Calculated properties

- NbS (space group P-6m2), +2% biaxial strain in the (10-10) plane: HSEsol volume per atom 15.3 Å3/atom; vs experiment: unstrained NbS (P-6m2): volume 15.55 Å³/atom (diffraction)
- Co3Fe4 (space group I4/mmm, tetragonal), under 4 GPa: SevenNet-0 (machine-learned potential) volume per atom 10.1 Å3/atom